Computed values

According to HSEsol, cubic TiLi4S4 (P-43m) has a cell volume per atom of 20.6 Å^3/atom.
According to DFT-PBE, Rb2GeSe3 (C2/m) has a cell volume per atom of 36.8 Å^3/atom. In the lab, it shows a volume of 33.99 Å³/atom (diffraction).
According to DFT (r2SCAN), monoclinic aluminum tetraoxycarbide (Cc) has a cell volume per atom of 11.8 Å^3/atom. As measured, Al4CO4 (Cmc21) has a volume of 12.46 Å³/atom (diffraction).
According to DFT (r2SCAN), NaHfReH6 (F-43m) has a cell volume per atom of 8.4 Å^3/atom.